- Lu₂ZnO₂I₄ in P4̄m2, tetragonal: HSE06 theoretical energy gap 3.65 eV
- LaBe₂Si₂ in I4/mmm, tetragonal: PBEsol ω_ln 22.8 meV, clean-limit London penetration depth 49 nm, intrinsic coherence length ξ_0 148 nm, superconducting gap variation over the Fermi surface 39 %, electron–phonon coupling constant times mean square phonon energy 600 meV²
- Li₂SrF₄ in I422, tetragonal: r2SCAN theoretical min. direct gap 7.90 eV
- Sr₂PtBr₂ in R3̄m, rhombohedral: rev-vdW-DF2 ΔH_f -1.52 eV atom⁻¹
- Hg3Te2Br2 in I213: HSE06 theoretical min. direct gap 2.66 eV; vs observed: band gap = 2.5 eV
- LuTiNbO₆ in P3, trigonal: r2SCAN low-frequency dielectric constant 32.2
- TlInBr₂ in Pmmn, orthorhombic: HSE06 theoretical energy gap 2.18 eV
- CaICl₃ in Cm, monoclinic: r2SCAN+rVV10 atomic volume 30.8 A^3/atom
- Cd₃SnSe₅ in P1, triclinic: r2SCAN+rVV10 atomic volume 28.3 A^3/atom
- Cr₂Ir₂C in R3̄m, rhombohedral: r2SCAN atomic volume 11.4 A^3/atom
- ilmenite-type ZnSiO₃ in R3̄, rhombohedral: HSE06 theoretical min. direct gap 6.15 eV, D_calc 5.23 g/cm^3, energy relative to the most stable decomposition products 142 meV/atom; vs observed: density = 5.253 g/cm³ (ilmenite, X-ray density, powder X-ray diffraction)
- LiSiBO₄ in I4̄, tetragonal: r2SCAN+rVV10 low-frequency dielectric constant 5.8
- Cu₄TiTe₃Se in R3m, rhombohedral, temperature: 300: Boltzmann equation in PET-MAD, on a structure that the potential relaxed and DFT didn't fractional contribution of the wave-like channel to κ_ph at T = 300 K from the BTE using a machine-learning potential (MLP) 3 %, Γ_4ph/Γ_total of heat-carrying modes (300 K, BTE, ML potential) 14 %, mean free path above which phonons carry half of the heat at 300 K (Boltzmann transport, machine-learned potential) 123.4 nm, κ_lat (a axis, 300 K, MLIP-BTE) 4.15 W/m·K, lattice thermal conductivity κ_b at 300 K from BTE calculations with an ML potential 4.15 W/m·K, κ_L along c at 300 K (MLIP-BTE) 4.18 W/m·K
- CrFeP₄ in P2/m, monoclinic: r2SCAN atomic volume 13.7 A^3/atom
- PbGa₂SiS₆ in P1, triclinic: r2SCAN+rVV10 low-frequency dielectric constant 19.6
- BaMg2Se3 in Cmc21: r2SCAN optical permittivity ε_opt 4.21, frequency of the softest optical mode at the Brillouin-zone center 34 cm^-1, highest Γ-point phonon frequency including LO–TO splitting 333 cm^-1, mean polar phonon frequency 97 cm^-1
- SrIrB in Cmce: r2SCAN magnetic moment per atom 0.00 μB/atom
- NaLaO2 in P4/nmm: r2SCAN ΔH_f -2.77 eV atom⁻¹
- KTlSe in Pnma, orthorhombic: G0W0 with spin-orbit coupling theoretical energy gap 1.08 eV
- Ti₃O in P3̄1c, trigonal: r2SCAN+rVV10 ΔH_f -1.56 eV atom⁻¹
- LiTl₂YCl₆ in Fm3̄m, cubic: r2SCAN, of the electrons alone, at long wavelengths RI 1.850, Δn 0.000
- LiSbO2 in C2/c: r2SCAN D_calc 4.75 g/cm^3, energy relative to the most stable decomposition products 65 meV/atom, cohesive energy per atom 4.14 eV atom⁻¹
- NaTaO₃ in R3c, rhombohedral: r2SCAN D_calc 7.07 g/cm^3, energy relative to the most stable decomposition products -53 meV/atom, cohesive energy per atom 6.41 eV atom⁻¹; vs observed: NaTaO3 (perovskite type, Pnma): density = 7.119 g/cm³ (X-ray cell volume)
- HfGe in Cmcm, orthorhombic: r2SCAN D_calc 11.54 g/cm^3, energy relative to the most stable decomposition products 21 meV/atom, cohesive energy per atom 5.83 eV atom⁻¹, electronic density of states at the Fermi level N(E_F) 0.30 per eV per atom